A15 Nb3Sn (Pm-3n) by DFT (PBE) (remark: doubtful) -> density of states within about 0.4 eV of the Fermi level 1.098 states/eV per atom
Fe2Ni (10-11) surface (P-3m1, #164), 5.9 Å thin film by DFT (PBEsol) -> theoretical band gap 0.00 eV
AgCuAs2S2 (100) surface (Pmn21, #31), 7.8 Å thin film by DFT (PBE) -> surface energy 0.32 J/m2
Zn4Te3Se (P-43m) by PBE+D3(BJ) -> longitudinal speed of sound in a polycrystal 3.879 km/s, transverse speed of sound in a polycrystal 2.068 km/s, elastic Debye temperature 229.1 K
WMoTe4 (P21/m) by PBE+D3(BJ) -> lattice constant a 6.297 Å, lattice constant b 3.474 Å, lattice constant c 13.35 Å, β of the conventional cell 94.07 °
FeB-type titanium monosilicide (100) surface (Pnma, #62), 6.5 Å thin film by vdW-DF-cx (remark: doubtful: it includes the strain energy of another functional's geometry) -> surface energy 2.73 J/m2
Pd3Li (111) surface (Pm-3m, #221), 4.5 Å thin film by r2SCAN meta-GGA (remark: doubtful: it includes the strain energy of another functional's geometry) -> surface energy 1.36 J/m2
InGaS3 (C2/m, #12) by PET-MAD-S 1.6 (machine-learned potential) -> formation energy -0.81 eV/atom
InGa5Se6 (Cm, #8), freestanding sheet, layer number N = 1 by PBE+D3(BJ) -> cleavage energy 0.30 J/m2
hexagonal sodium bismuthide (0001) surface (P63/mmc, #194), 14.4 Å thin film by DFT (PBEsol) -> electron affinity 2.80 eV
NiAs-type chromium antimonide by DFT (PBEsol) -> theoretical band gap 0.00 eV [lab value: band gap 0 eV (a metal, no gap)]
ditantalum nitride (Ta2N) (P-3m1, #164) by DFT (PBE) -> density of states within about 0.4 eV of the Fermi level 0.399 states/eV per atom
CdAl2 (Immm, #71) by RPBE (remark: doubtful: it relaxed to a cell whose proportions differ from the given one's by over 8%) -> lowest optical phonon at the zone centre (negative if imaginary) 76.82 cm⁻¹
indium(III) phosphide (InP), (10-10)-oriented slab, ≈10 Å thick, P → Sb substitution at the outermost P sites by DFT (PBEsol) (remark: doubtful) -> density of states within about 0.2 eV of the Fermi level 0.414 states/eV per atom
Ba6SiGeO10 (I-42m, #121) by DFT (PBE) (remark: doubtful: it includes the strain energy of another functional's geometry) -> energy of mixing from Ba3SiO5 and Ba3GeO5 in the I4/mcm structure 2.487 meV/atom
BaNCSCl (P21/m, #11) by DFT-LDA -> theoretical band gap 3.84 eV
layered lithium niobite, F-for-O substitution (F_O), 1 out of 16 by r²SCANh (remark: doubtful) -> theoretical widest gap near the Fermi level 0.314 eV, net spin moment of the cell 0.500 μB, largest spin moment on one atom 0.117 μB
HfTiN (Cmmm), neutral N vacancy (next to 2 Hf and 4 Ti), 24-atom cell by DFT (PBEsol) -> density of states within about 0.4 eV of the Fermi level 0.575 states/eV per atom
ScIn3O6 (R3, #146) by SevenNet-0 (machine-learned potential) -> shear modulus (Hill average) 56.48 GPa, Young's modulus (Hill average) 151.2 GPa, elastic constant C11 253.7 GPa, elastic constant C12 139.4 GPa, elastic constant C13 109.6 GPa, elastic constant C33 197.0 GPa
MgSc4CdAl2 (R-3m, #166), neutral Sc antisite on the Al site (Sc_Al), 32-atom cell, μi = μi(pure element) by DFT-LDA -> formation energy 2.02 eV
Si2CGe (Cm, #8), neutral C monovacancy (V_C) (site 1 of 3), 36 atoms/cell by PBE+D3(BJ) -> density of states within about 0.4 eV of the Fermi level 0.133 states/eV per atom
BaCd2P2 (P-3m1, #164), Sn-for-P substitution (Sn_P), 1 out of 12 by SevenNet-l3i5 (machine-learned potential) -> substitution energy 1.10 eV
Ba3In2O6 (I4/mmm, #139), F-for-O substitution (F_O) (next to 1 In), 8.33% F-doped by DFT (PBE) (remark: doubtful) -> net spin moment of the cell 0.105 μB, largest spin moment on one atom 0.046 μB
hexagonal gallium(II) telluride, freestanding sheet, 3 ML by r²SCAN+D3(BJ) -> ionization potential 4.91 eV [lab value: GaTe (C2/m): ionisation energy 4.95 eV]
GeSi5N8 (R-3m, #166), C-for-N substitution (C_N) (next to 4 Si), 6.25% C-doped by rSCAN -> net spin moment of the cell 1 μB, largest spin moment on one atom 0.338 μB
PtPdGeSi (001) surface (P21/m, #11), 6.1 Å thin film by PET-MAD-S 1.6 (machine-learned potential) -> surface energy 1.07 J/m2
Al2Cu (P-3m1) by DFT (PBE) -> lattice constant a 2.863 Å, lattice constant c 6.263 Å, density 4.389 g/cm³, mean distance to the nearest neighbour 2.581 Å, shortest distance between two atoms 2.581 Å [lab value: Al2Cu (I4/mcm): density 4.35 g/cm³]
NaCl-type barium monoxide (001) surface, 8.2 Å thin film by SCAN -> ionization potential 3.21 eV [lab value: BaO (Fm-3m): ionisation energy 5 eV (photoemission threshold)]
rock-salt ScN (Fm-3m), (001) surface, 6.7 Å film by DFT (PBEsol) -> surface energy 1.36 J/m2
Si8Ge7C (Pm, #6) by GFN1-xTB (tight binding) -> density of states within about 0.4 eV of the Fermi level 0.165 states/eV per atom, energy of mixing from SiGe and SiC in the Pm structure 53.73 meV/atom
SnGeSi6O16 (C2, #5) by RPBE -> theoretical band gap 3.60 eV
Mg2TiGeO6 (R3), neutral Ti-on-Mg antisite (site 2 of 2), 40-atom cell, from the pure elements by DFT (PBEsol) -> formation energy 0.91 eV